Zn₅Cd₃S₈ (space group P3m1) | PET-MAD-S 1.6 (machine-learned potential) | K_0: 67 GPa
γ-Si₃N₄ (space group Fd3̄m) | PBE | K_0: 293 GPa [observed: bulk modulus = 290 GPa (γ, spinel, equation of state)]
Sn3SiO8 (space group C2) | rigid-ion Morse (force field) | K_0: 156 GPa
3R beta-In₂Se₃ | PBE+D3(BJ) | K_0: 40 GPa [observed: In2Se3 (beta' (monoclinic, layered), C2/m): bulk modulus = 41.7 GPa (powder, synchrotron XRD in diamond anvil cell)]